{"formula": "silver aluminum telluride (AgAlTe₂)", "sg": "Pmn2₁", "xc": "PET-MAD-S 1.6 (machine-learned potential)", "atomic volume [Å3/atom]": 31, "expt.": "AgAlTe2 (I-42d): volume = 29.31 Å³/atom (diffraction)"}
{"formula": "Hf₆W₃PdAu₂", "sg": "Cmmm", "xc": "DFT (r2SCAN)", "density of states within about 0.4 eV of the Fermi energy [states/eV per atom]": 0.712, "max. Γ phonon freq. (computed cell) [cm⁻¹]": 169.2, "ΔE_mix vs. P4/mmm Hf₂WPd and P4/mmm Hf₂WAu [meV per atom]": 4.120}
{"formula": "In₅P₄Sb", "sg": "I-4m2", "xc": "evGW0@r2SCAN", "computed lowest direct bandgap [eV]": 0.767}
{"formula": "In₂Ga₂PSbAs₂", "sg": "Pm", "xc": "B3LYP+SOC", "atomic volume [Å3/atom]": 28}
{"formula": "Ba₄BiAsO₈", "sg": "Cmmm", "case": "-0.75% uniaxial strain along [100]", "xc": "MACE-MPA-0 (machine-learned potential)", "atomic volume [Å3/atom]": 17}
{"formula": "TiZrCu2", "sg": "P4mm", "xc": "MACE-MPA-0 (machine-learned potential)", "frequency of the lowest Γ-point optical mode (negative values denote imaginary frequencies) [cm⁻¹]": 129.8}
{"formula": "Fr2TlInCl6", "sg": "Fm-3m", "xc": "hybrid DFT (HSE06)", "formation energy per atom [eV/atom]": -1.6}
{"formula": "BeCd₂ZnS₄", "sg": "R3m", "xc": "DFT (r2SCAN)", "atomic volume [Å3/atom]": 21}